crystal & symmetry & case & functional & remark & result & measured \\
\hline
Cu2 Ni1 Se3 & P-6m2 & at 3 GPa & DFT (PBE) & - & density of states within about 0.4 eV of the Fermi level 0.642 states/eV per atom; spin polarisation near the Fermi level -12.97 %; largest spin moment on one atom 0.370 μB & - \\
dolomite (CaMgC2O6) & - & -3.6% biaxial strain in the (0001) plane & DFT (PBEsol) & - & lowest optical phonon at the zone centre (negative if imaginary) 112.8 cm⁻¹; mean electronic relative permittivity 2.820; long-wavelength refractive index (mean over directions) 1.679; birefringence (extraordinary less ordinary index) -0.167 & unstrained CaMgC2O6 (dolomite, R-3): refractive index = 1.64 (orientation-averaged, visible, relative to air), size of the birefringence = 0.179 (at 589 nm, uniaxial negative) \\
In2SeS & - & sheet, +2.4% biaxial strain in its plane & DFT (PBEsol) & - & calculated band gap 1.34 eV & - \\
cubic CdS & F-43m & -2% biaxial strain in the (001) plane & PET-OMat-S (machine-learned potential) & - & energy relative to the unstrained cell 3.373 meV/atom; mean in-plane stress, positive in tension -1.028 GPa & - \\
Se6 Sn2 Ti1 & - & 2D sheet, -1.5% uniaxial strain along a shortest lattice vector & DFT (PBE) & - & transverse strain in the plane 0.459 % & - \\
O4 Ta1 Ti1 & Pmn21 & - & DFT (PBE) & - & longest distance from O to its first shell of neighbours 2.104 Å & - \\
Ge1 Hf5 N8 & Pm & - & SCAN & doubtful & hole mass (harmonic mean over directions) 2.011 m_e & - \\
pyrite-type CdS2 & Pa-3 & +2% uniaxial strain along [111] & HSE06@PBE & - & calculated band gap 2.06 eV & - \\
Ag1 Bi1 I1 Sb1 & R3m & - & r2SCAN+D4 & - & calculated band gap 0.29 eV & - \\
ordered Mo0.25W0.75Se2 & - & 2D sheet, +3% biaxial strain in its plane & DFT-LDA & - & energy relative to the unstrained cell 24.75 meV/atom; mean in-plane stress, positive in tension 4.167 N/m & - \\
Au1 Cs3 Te1 & P63/mmc & - & DFT (PBEsol) & - & mean electron mass 0.58 electron masses & - \\
Pb1 Pt1 S4 & P-3m1 & - & optB88-vdW & - & calculated band gap 0.00 eV & - \\
cubic ScN & - & - & DFT (PBE) & - & energy of formation -2.20 eV per atom & formation enthalpy = -68 kcal/mol, or -1.47 eV/atom (298 K) \\
ordered Sn0.5Si0.5C & P63mc & -1.5% uniaxial strain along [0001] & B3LYP & doubtful: it includes the strain energy of another functional's geometry & energy relative to the unstrained cell 4.263 meV/atom & - \\
Co1 O2 Zn1 & P3m1 & +1.2% biaxial strain in the (0001) plane & DFT (PBEsol) & - & net moment 0.74 μB per atom & - \\
RbLaPb2O6 & P4/mmm & - & DFT (PBEsol) & doubtful & density of states within about 0.2 eV of the Fermi level 0.064 states/eV per atom & - \\
O5 Ta2 & Cmmm & - & HSE06 hybrid DFT & - & calculated band gap 3.57 eV & O5 Ta2 (phase not stated): band gap = 4.2 eV (300 K) \\
La2 Pt1 Si6 & Amm2 & - & PET-OMat-S (machine-learned potential) & - & volume 20.6 Å³ per atom & - \\
NaH2AlCO5 & Imma & -2% uniaxial strain along [001] & DFT (PBEsol) & - & volume 9.6 Å³ per atom & unstrained NaH2AlCO5 (Imma): volume = 9.84 Å³/atom (diffraction) \\
Ge3 Hf3 N8 & R3 & - & DFT (PBE) & - & volume 13.6 Å³ per atom & - \\
Ge2SeTe & Cm & -1% biaxial strain in the (010) plane & DFT (PBEsol) & - & volume 23.6 Å³ per atom & - \\
ordered NaCl0.5I0.5 & R-3m & - & DFT (PBE) & - & calculated smallest direct gap 3.130 eV & - \\
LiCu & Pm-3m & - & DFT (PBE) & - & calculated band gap 0.00 eV & - \\
Au1 Co1 Gd3 & C2/m & - & PBE+U & - & net moment 4.49 μB per atom & - \\